{"compound": "As1 P3 Si2 Zn2", "space_group": "#5", "method": "DFT-r2SCAN", "enthalpy of formation [eV atom⁻¹]": -0.37}
{"compound": "As3 Mn4 Ru8 Sb1", "space_group": "#221", "system": "-2.25% strain along [001], no Poisson relaxation", "method": "BEEF-vdW", "net spin moment [μB per atom]": 1.00}
{"compound": "Al5 Rh2 Ti1", "space_group": "#10", "method": "DFT-PBEsol", "density of states N(E) averaged over approximately E_F ± 0.2 eV [states/eV per atom]": 0.521, "Voigt–Reuss–Hill shear modulus [GPa]": 59.50, "Hill Young's modulus E_H [GPa]": 157.4, "Poisson's ratio (Hill)": 0.322, "longitudinal wave speed c_L in a polycrystal [km/s]": 6.396, "v_t (polycrystal) [km/s]": 3.275}
{"compound": "Ge2 Hf1 Mo2 Ta1", "space_group": "#99", "method": "LAK", "V/N [Å³/atom]": 17.3}
{"compound": "Ca3Au2AgAl3", "space_group": "P-62m", "method": "PET-OMAD-S (machine-learned potential)", "enthalpy of formation [eV atom⁻¹]": -0.54}
{"compound": "Cd2 Mg1 O5 Zn2", "space_group": "#20", "method": "SG4", "V/N [Å³/atom]": 13.5}
{"compound": "As6 Ga7 Sb1", "space_group": "#160", "system": "at the lattice parameters of Ga7P6Sb", "method": "DFT-r2SCAN", "average distance from each atom to its closest neighbor [Å]": 2.387, "avg. NN distance at the As site (4 neighbors) [Å]": 2.388}
{"compound": "Ga1 O5 Sr1 Ta1", "space_group": "#15", "system": "-0.75% [010] uniaxial strain", "method": "DFT-PBEsol", "average electron effective mass [mₑ]": 0.68}
{"compound": "ordered HfS1.2Te0.8", "space_group": "#156", "system": "+1.5% isotropic strain within the (0001) plane", "method": "rev-vdW-DF2", "V/N [Å³/atom]": 25.6}
{"compound": "ordered Sr0.5Ca0.5F2", "space_group": "#63", "method": "DFT-r2SCAN", "enthalpy of formation [eV atom⁻¹]": -4.08}
{"compound": "Ga1 Mn1 Os6", "space_group": "#187", "system": "at the lattice parameters of MnNi6Ga", "method": "DFT-HSE06", "density of states N(E) averaged over approximately E_F ± 0.2 eV [states/eV per atom]": 0.688}
{"compound": "TaVSi6C8", "space_group": "Pm", "system": "-3% uniaxial strain along [100]", "method": "DFT-PBEsol", "reflectivity at 589 nm [%]": 31.14, "refractive index n (λ = 589 nm)": 3.387, "optical constant k at λ = 589 nm": 0.653, "refractive index n (λ = 193 nm)": 3.030, "optical constant k at λ = 193 nm": 1.640}
{"compound": "Al3 Cu1 Pt1 Rh1", "space_group": "#25", "method": "WC", "density of states N(E) averaged over approximately E_F ± 0.2 eV [states/eV per atom]": 0.519}
{"compound": "C2 Ga1 Ge1 Mo4", "space_group": "#187", "system": "-4.5% strain along [0001], no Poisson relaxation", "method": "DFT-PBEsol", "density of states N(E) averaged over approximately E_F ± 0.2 eV [states/eV per atom]": 0.504, "energy difference ΔE with respect to the unstrained lattice [meV/atom]": 31.33, "uniaxial stress σ (positive in tension) [GPa]": -16.93}
{"compound": "Bi2 Ga1 Hf3 Zr3", "space_group": "#189", "method": "LAK", "computed E_gap [eV]": 0.00}
{"compound": "Al1 Ba2 Nb1 O6", "space_group": "#225", "system": "+2% isotropic strain within the (111) plane", "method": "DFT-HSE06", "computed E_gap [eV]": 4.43}
{"compound": "Ge2 Ir1 Ni1", "space_group": "#14", "system": "-1.5% isotropic strain within the (001) plane", "method": "DFT-PBEsol", "V/N [Å³/atom]": 14.1}
{"compound": "Ba4 Ge3 O12 Sn1", "space_group": "#1", "system": "+2% isotropic strain within the (001) plane", "method": "DFT-HSE06", "a-axis length [Å]": 4.597, "cell parameter along the b axis [Å]": 5.996, "cell parameter along the c axis [Å]": 12.99, "density [g/cm^3]": 5.001, "average distance from each atom to its closest neighbor [Å]": 1.951, "shortest Ge–neighbor distance in the first coordination shell [Å]": 1.719}
{"compound": "L10 FePt", "method": "DFT-PBEsol", "V/N [Å³/atom]": 13.4, "experimental value": "volume = 13.80 Å³/atom (diffraction)"}
{"compound": "ordered Ti0.5Zr0.5N", "space_group": "#12", "system": "+1.6% strain along [010], no Poisson relaxation", "method": "PET-OMAD-S (machine-learned potential)", "energy difference ΔE with respect to the unstrained lattice [meV/atom]": 3.405, "uniaxial stress σ (positive in tension) [GPa]": 6.288}
{"compound": "Au1 Ga1 Sc1", "space_group": "#189", "method": "DFT-PBEsol", "elastic stiffness coefficient c33 [GPa]": 143.4, "elastic stiffness coefficient c44 [GPa]": 76.95, "Poisson's ratio (Hill)": 0.275, "longitudinal wave speed c_L in a polycrystal [km/s]": 4.542, "v_t (polycrystal) [km/s]": 2.530, "Debye temperature (elastic) [K]": 321.2}
{"compound": "Nb1 Se1 Ta1", "space_group": "#99", "system": "P4mm ordering, 27% unlike pairs", "method": "r2SCAN+D3(BJ)", "computed E_gap [eV]": 0.00}
{"compound": "Co1 Ni5 Pt2", "space_group": "#139", "system": "+0.75% [001] uniaxial strain", "method": "DFT-r2SCAN", "computed E_gap [eV]": 0.00}
{"compound": "In2 Mg1 S4", "space_group": "#166", "method": "PET-OMat-S+D3(BJ) (machine-learned potential)", "lowest zone-center optical phonon frequency (negative if imaginary) [cm-1]": 30.49}